## TaNb2CuAl7 [Cm, no. 8]
PET-OMAD-S (machine-learned potential) results
average volume per atom: 16 Å³/atom

## CoNi3Si8 [Cmmm, no. 65], +1.6% [010] uniaxial strain
GFN1-xTB (tight binding) results
E(ε) − E(0): 0.180 meV/atom
uniaxial stress σ (positive in tension): 0.215 GPa

## gamma-Ge3N4 [Fd-3m, no. 227]
TPSS results
calculated band-gap energy: 1.9 eV

## K6MnSe4 [P6_3mc, no. 186], ferromagnetic order
GGA-PBEsol results
maximum local spin moment: 4.150 μB

## LiZr2NiIn [Cmmm, no. 65], ε_biax = +0.5% in the (001) plane
MACE-MPA-0 (machine-learned potential) results
E(ε) − E(0): 0.183 meV/atom
⟨σ∥⟩ (tension positive): 0.325 GPa

## ScMn4Ni5Sn5 [R3m, no. 160]
GGA-PBE results
maximum local spin moment: 3.460 μB

## Nb5N6 [P6_3/mcm, no. 193], +1.2% [11-20] uniaxial strain
GGA-PBEsol results
average volume per atom: 11 Å³/atom
experiment: unstrained Nb5N6 (P63/mcm): volume = 11.02 Å³/atom (diffraction)

## HfTiN [Pmn21]
GGA-PBEsol results
average volume per atom: 14 Å³/atom

## Pt3NiGeSi3 [Pm, no. 6], +1% [001] uniaxial strain
PET-OMat-S (machine-learned potential) results
E(ε) − E(0): 0.761 meV/atom
uniaxial stress σ (positive in tension): 1.551 GPa

## ScAlO3 perovskite [Pnma, no. 62], +2.4% biaxial strain in (001), no Poisson relaxation
GGA-PBE results
static dielectric constant ε0: 23

## Ga2Al2SbPAs2 [Aem2, no. 39], ε_biax = -3% in the (010) plane
GFN1-xTB (tight binding) results
average volume per atom: 23 Å³/atom

## NaVO2 [C2/m, no. 12], ε_biax = +1% in the (001) plane
GGA-PBEsol results
longest O bond length in the first coordination shell: 2.056 Å
out-of-plane strain ε⊥ for the (001) orientation: -0.589 %

## Sr3HfTi2O9 [P4/mmm, no. 123], +1% biaxial strain in (100), no Poisson relaxation
GGA-PBEsol results
me*: 0.62 m0

## CrSBr, 2D slab, in-plane uniaxial ε = +1.2%, ⊥ shortest lattice translation
r²SCAN results
maximum local spin moment: 3.067 μB
E(ε) − E(0): 1.297 meV/atom
uniaxial stress as force per unit width (positive for tension): 1.273 N/m

## TiCr2Ge6 [C222, no. 21], ε_biax = -4.5% in the (001) plane
GGA-PBEsol results
net magnetization: 0.2 μB per atom

## NbRuO4 [Cmmm, no. 65]
LDA results
heat of formation: -2.2 eV per atom

## ScZnInO4 [R3m], -2.4% uniaxial strain along [11-20], other dimensions held
SevenNet-l3i5+D3(BJ) (machine-learned potential) results
E(ε) − E(0): 5.427 meV/atom
uniaxial stress σ (positive in tension): -5.742 GPa

## Ag2InGaTe4 [Ama2, no. 40]
GGA-PBE results
average volume per atom: 34 Å³/atom

## BiSb3Si4O14 [R-3m, no. 166]
MACE-MPA-0+D3(BJ) (machine-learned potential) results
average volume per atom: 11 Å³/atom

## TaMoCo4 [F-43m, no. 216]
PBE+rVV10L results
DOS within ~0.2 eV of EF: 1.726 states/eV per atom

## CaMn2S3 [P-3m1]
GGA-PBEsol results
DOS within ~0.2 eV of EF: 0.456 states/eV per atom
spin polarization P close to the Fermi level: 41.85 %
maximum local spin moment: 4.112 μB

## LaThRu6B4 [P6/mmm], -1% biaxial strain in the (10-10) plane
GGA-PBEsol results
DOS within ~0.4 eV of EF: 0.693 states/eV per atom
E(ε) − E(0): 3.387 meV/atom
⟨σ∥⟩ (tension positive): -4.148 GPa

## W2B [I4/mcm, no. 140], -3% biaxial strain in (001), no Poisson relaxation
PET-OMat-S (machine-learned potential) results
E(ε) − E(0): 54.28 meV/atom
⟨σ∥⟩ (tension positive): -25.22 GPa

## CaPbTe2 [P4/mmm, no. 123], ε_biax = +0.8% in the (001) plane
PET-MAD-S 1.6 (machine-learned potential) results
E(ε) − E(0): 1.437 meV/atom
⟨σ∥⟩ (tension positive): 0.835 GPa